First-principles data

Compound  Space group  System  Theory  Remark  Result  measured
orthorhombic MoW₂Ta₃  Cmmm, No. 65  (0 1 0) slab, film thickness 13.6 Å  AM05  -  density of states N(E) averaged over approximately EF ± 0.2 eV 0.816 states/eV per atom  -
cubic AgLuCs₂Cl₆  Fm3̄m, No. 225  neutral Cs vacancy, supercell size: 40 atoms  optB88-vdW  -  total spin moment per cell 0.934 μ_B; maximum spin magnetic moment on a single atom 0.095 μ_B  -
rhombohedral CuNiCo₂  R3m, No. 160  (112̄0) slab, film thickness 7.4 Å  HSE06  -  net magnetization 1.2 μB per atom  -
Sc2IrPd3Si4  P-4m2  neutral Ir vacancy, 40-atom cell, from the pure elements  HSE06  doubtful: it includes the strain energy of another functional's geometry  defect formation energy 2.9 eV  -
beta-cobalt  -  (1 1 1) slab, film thickness 10.0 Å  HSE06  -  net magnetization 1.9 μB per atom  -
tetragonal AlInSc₂N₄  P4/mmm, No. 123  -  r²SCAN+D3(BJ)-ATM  -  formation enthalpy -1.4 eV per atom  -
Ti4InN2S  P-6m2  Cd substituting for In, 1 in 4  r²SCAN+D3(BJ)-ATM  -  density of states N(E) averaged over approximately EF ± 0.4 eV 0.464 states/eV per atom  -
triclinic CoAuF₆  P1̄, No. 2  isolated sheet, 1 monolayer  r²SCAN+rVV10  -  mean NN distance 1.864 Å; thickness between the outermost atoms 2.836 Å; lattice parameter a 4.578 Å; lattice parameter b 5.490 Å  -
cubic perovskite MoBaO₃  Pm3̄m, No. 221  Cr substitutional on Mo, sublattice concentration 1/8  PBEsol+DMFT  -  long-time d-shell moment in the paramagnet (maximum over sites) 2.834 μ_B; largest instantaneous d-shell magnetic moment 2.992 μ_B  -
trigonal SnLu₂Cl₂  P3̄m1, No. 164  isolated sheet, 2-layer-thick film  LDA  -  density of states N(E) averaged over approximately EF ± 0.2 eV 0.294 states/eV per atom  -
Ag2HgSnS3Te  Cm  (010) surface, 12.3 Å film  HSE06  -  VBM depth below vacuum 6.5 eV  -
γ-Rh₂SrAs₂  -  Sn substitutional on As, sublattice concentration 1/10  WC  -  density of states N(E) averaged over approximately EF ± 0.4 eV 0.669 states/eV per atom  -
monoclinic GaCdCuS₃  Cm, No. 8  (0 1 0) slab, film thickness 3.8 Å  HSE12s  -  VBM depth below vacuum 6.2 eV  -
orthorhombic CrScMgS₄  Imma, No. 74  Hf substitutional on Sc, sublattice concentration 1/4  PBEsol+DMFT  -  long-time d-shell moment in the paramagnet (maximum over sites) 3.331 μ_B; largest instantaneous d-shell magnetic moment 3.512 μ_B  -
orthorhombic Na₂CsH₂F  Immm, No. 71  (0 1 0) slab, film thickness 11.5 Å  PBEsol+D3  -  conduction band minimum below the vacuum level 0.7 eV  -
NbTi₂  -  (001)-cut slab, ca. 13 Å thick, outermost titanium exchanged for hafnium  r2SCAN  -  density of states N(E) averaged over approximately EF ± 0.2 eV 1.618 states/eV per atom  -
orthorhombic SiS2  Ibam  Ge substituting for S, 1 in 24  rVV10  -  energy of substitution 2.6 eV  -
ZrTiPt2Si2  Pmc21  Zn substituting for Pt (next to 2 Pt, 4 Si, 4 Ti and 2 Zr), 1 in 8  r2SCAN  -  density of states N(E) averaged over approximately EF ± 0.4 eV 0.415 states/eV per atom  -
tetragonal Cu₃IrMg₄  P4/mmm, No. 123  neutral Cu vacancy (site 3 of 3), 32-atom supercell, referenced to the pure elements  PBEsol  -  defect formation energy 0.2 eV  -
CsKCd2P2  P-3m1  -  HSE06  -  mean atomic volume 31 Å³/atom  -
tetragonal MoZrN  P4/nmm, No. 129  (1 0 0) slab, film thickness 4.8 Å  PET-OMat-S (machine-learned potential)  -  specific surface energy 2.6 J/m2  -
trigonal Ge₄Si₅C₃  P3m1, No. 156  Bi substitutional on Ge (site 1 of 4), sublattice concentration 1/12  LDA  -  density of states N(E) averaged over approximately EF ± 0.4 eV 0.126 states/eV per atom  -
tetragonal Na₃BrI₂  I4/mmm, No. 139  (1 1 0) slab, film thickness 6.3 Å  PBEsol  -  calculated Eg 4.0 eV  -
orthorhombic MgGeN2  Pna21  Mn substituting for Mg, 1 in 8  HSE06  -  calculated widest DOS gap near the Fermi level EF 3.352 eV; calculated highest occupied to lowest unoccupied eigenvalue gap 3.352 eV; total spin moment per cell 5 μ_B; maximum spin magnetic moment on a single atom 4.225 μ_B  MgGeN2 (Pna21): band gap 4.28 eV (film, optical transmittance)
monoclinic Al₇Ga₂W₂  C2/m, No. 12  (0 1 0) slab, film thickness 4.1 Å  r2SCAN  -  calculated Eg 0.0 eV  -
monoclinic Ni₂Pt₄TiZr₅  Pm, No. 6  -  PBEsol  -  density of states N(E) averaged over approximately EF ± 0.4 eV 0.792 states/eV per atom  -
tetragonal Pd₄YP₂  P4₂/mnm, No. 136  neutral P vacancy, supercell size: 28 atoms  r2SCAN  -  mean outward relaxation of the nearest neighbours around the defect 0.031 Å; greatest distance moved by any host atom 0.263 Å  -
laitakarite (Bi4Se3)  R-3m  C substituting for Se (3-fold site), 1 in 12  MACE-MPA-0 (machine-learned potential)  doubtful: it includes the strain energy of another functional's geometry  energy of substitution 4.1 eV  -
tetragonal InAuNi₂  P4/mmm, No. 123  -  r2SCAN  doubtful: the average over energy may be far from the value at the Fermi level itself, and can even change the other way  density of states N(E) averaged over approximately EF ± 0.4 eV 0.550 states/eV per atom  -
Ti2SiF2  P-3m1  -  HSE06+D3(BJ)  -  calculated Eg 0.0 eV  -
tetragonal Ga₄ZnSr₂Ge₃  P4̄m2, No. 115  neutral Zn self-interstitial, 40-atom supercell, referenced to the pure elements  HSE06  doubtful: it includes the strain energy of another functional's geometry  defect formation energy 2.1 eV  -
tetragonal Pt₉HfSc₂  P4/mmm, No. 123  neutral Hf antisite on the Sc site, supercell size: 24 atoms  r2SCAN  -  mean outward relaxation of the nearest neighbours around the defect -0.004 Å; greatest distance moved by any host atom 0.020 Å  -